Computed values

Calculations on 2H delafossite copper aluminum oxide with r²SCAN yield a r2SCAN full-QHA average linear CTE at 300 K of 6.6 ×10⁻⁶ K⁻¹, a r²SCAN fraction of the positive part of CTE(300 K) compensated by modes with γi < 0 of 0.00 % and a phonon thermal conductivity divided by linear expansion coefficient at 300 K from r2SCAN of 9.85 MW/m. Measurements on CuAlO2 (delafossite, R-3m) find a linear thermal expansion coefficient of 4.1 10⁻⁶/K (along c, 298 to 1273 K).
With r²SCAN, we obtain for MnNiAl2 [P4/mmm] a r2SCAN full-QHA average linear CTE at 300 K of 13.6 ×10⁻⁶ K⁻¹ and a r²SCAN fraction of the positive part of CTE(300 K) compensated by modes with γi < 0 of 0.00 %.
With r²SCAN, we obtain for scandium aluminate [C2/m, no. 12] a r2SCAN full-QHA average linear CTE at 300 K of 4.5 ×10⁻⁶ K⁻¹ and a r²SCAN fraction of the positive part of CTE(300 K) compensated by modes with γi < 0 of 2 %. Experiment gives ScAlO3 (Pnma) a linear thermal expansion coefficient of 9 10⁻⁶/K (283 to 1373 K, high-temperature X-ray powder diffraction).
Calculations on Hf2Ti2Al3 [P6/mmm, no. 191] with r²SCAN yield a r2SCAN full-QHA average linear CTE at 300 K of 8.2 ×10⁻⁶ K⁻¹ and a r²SCAN fraction of the positive part of CTE(300 K) compensated by modes with γi < 0 of 0.00 %.